We ran PBEsol on ilmenite-type NaNbO3 [R-3] (remark: without LO-TO splitting) and found that its highest zone-center phonon is 778 cm⁻¹.
When SrAuSi [P-6m2, no. 187] is calculated with HSEsol (remark: without LO-TO splitting), the highest zone-center phonon is 286 cm⁻¹.
When CsRbV₂N₄ [F-43m, no. 216] is calculated with PET-OMAD-S (machine-learned potential) (remark: without LO-TO splitting), the highest zone-center phonon is 1059 cm⁻¹.
We ran r²SCAN on Sn₂Ge₅Si [P3m1, no. 156] (uniaxial strain ∥ [0001]: +3%, transverse dimensions constant) (remark: without LO-TO splitting) and found that its highest zone-center phonon is 355 cm⁻¹.
We ran HSE06 on Al₃Ga₂PAs₄ [Imm2, no. 44] (remark: without LO-TO splitting) and found that its highest zone-center phonon is 429 cm⁻¹.
We ran PBEsol on BiGaO₂S [P4mm, no. 99] (remark: without LO-TO splitting) and found that its highest zone-center phonon is 509 cm⁻¹.
When SnGe₃C₂ [P3m1, no. 156] (biaxially strained by -1.6% in the (0001) plane) is calculated with PBEsol (remark: without LO-TO splitting), the highest zone-center phonon is 648 cm⁻¹.
We ran PBEsol on ZrNbC [P-62m, no. 189] (remark: without LO-TO splitting) and found that its highest zone-center phonon is 436 cm⁻¹.
We ran r²SCAN on CdHg2STe2 [P3m1] (remark: without LO-TO splitting) and found that its highest zone-center phonon is 236 cm⁻¹.
When B2 RhHf is calculated with SOGGA11 (remark: without LO-TO splitting), the highest zone-center phonon is 113 cm⁻¹.
When Ti₃Pt₄ [I4/mmm, no. 139] (-0.8% [100] uniaxial strain) is calculated with PBEsol (remark: without LO-TO splitting), the highest zone-center phonon is 268 cm⁻¹.
We ran r²SCAN on MgPO3 [R-3] (remark: without LO-TO splitting) and found that its highest zone-center phonon is 754 cm⁻¹.
When K₃ClBr₂ [P-3m1, no. 164] (at 0.5 gigapascals) is calculated with PBEsol (remark: without LO-TO splitting), the highest zone-center phonon is 171 cm⁻¹.
We ran HSE06 on K₂AgIrCl₆ [P-3m1, no. 164] (remark: without LO-TO splitting) and found that its highest zone-center phonon is 323 cm⁻¹.
We ran r²SCAN on Hg₇S₄Te₃ [R3m, no. 160] (remark: without LO-TO splitting) and found that its highest zone-center phonon is 269 cm⁻¹.
When Cu₂HgSnS₄ [I-42m, no. 121] is calculated with PBEsol (remark: without LO-TO splitting), the highest zone-center phonon is 337 cm⁻¹.
When Ti₃Pt₂PdGa₂Al [Amm2, no. 38] is calculated with SevenNet-l3i5 (machine-learned potential) (remark: without LO-TO splitting), the highest zone-center phonon is 292 cm⁻¹.
We ran PBEsol on MnGe [P6/mmm] (remark: without LO-TO splitting) and found that its highest zone-center phonon is 327 cm⁻¹.
When hafnium tungstate [P-3m1, no. 164] (biaxially strained by +1.6% in the (0001) plane) is calculated with rVV10 (remark: doubtful: it relaxed to a cell whose proportions differ from the given one's by over 8%; without LO-TO splitting), the highest zone-center phonon is 998 cm⁻¹.
We ran PBEsol on α-copper indium selenide (+1.6% [110] uniaxial strain) (remark: without LO-TO splitting) and found that its highest zone-center phonon is 208 cm⁻¹. Experiment gives unstrained CuInSe2 (I-42d) a highest zone-centre phonon of 212 cm⁻¹ (unpolarised far-infrared reflectivity).
When TiNbVW [F-43m] (+1.5% biaxial strain in the (001) plane, other dimensions held) is calculated with vdW-DF3-opt2 (remark: without LO-TO splitting), the highest zone-center phonon is 226 cm⁻¹.
When Cs₃O₄F [I4/mmm, no. 139] (using the Rb₃O₄F cell parameters) is calculated with SevenNet-l3i5 (machine-learned potential) (remark: without LO-TO splitting), the highest zone-center phonon is 1156 cm⁻¹.
When Ag3Cd [Pm-3m] (on the lattice of Ag3In) is calculated with PET-OMat-S (machine-learned potential) (remark: without LO-TO splitting), the highest zone-center phonon is 135 cm⁻¹.
We ran HSE06 on BaMgAg₂In [I-4m2, no. 119] (remark: without LO-TO splitting) and found that its highest zone-center phonon is 177 cm⁻¹.
When Ta₂NbAsP₂ [Amm2, no. 38] (-1% [001] uniaxial strain) is calculated with PBEsol (remark: without LO-TO splitting), the highest zone-center phonon is 377 cm⁻¹.
When PbGeSi₄ [Cm, no. 8] is calculated with PET-OMat-S (machine-learned potential) (remark: without LO-TO splitting), the highest zone-center phonon is 481 cm⁻¹.
We ran PBEsol on SrSn5Te6 [C2/m] (remark: without LO-TO splitting) and found that its highest zone-center phonon is 131 cm⁻¹.
When Hf₂WCu [P4/mmm, no. 123] is calculated with PBEsol (remark: without LO-TO splitting), the highest zone-center phonon is 167 cm⁻¹.
We ran PET-OMat-S (machine-learned potential) on Li2SnSSe2 [Imm2] (remark: without LO-TO splitting) and found that its highest zone-center phonon is 339 cm⁻¹.
When Au₃Zn₂Al [Cmmm, no. 65] is calculated with r²SCAN (remark: without LO-TO splitting), the highest zone-center phonon is 252 cm⁻¹.
When CaPd₅ [P6/mmm, no. 191] is calculated with PBEsol (remark: without LO-TO splitting), the highest zone-center phonon is 280 cm⁻¹.
When ZnSc₂O₄ [Fd-3m, no. 227] is calculated with rigid-ion Morse (force field) (remark: without LO-TO splitting), the highest zone-center phonon is 742 cm⁻¹.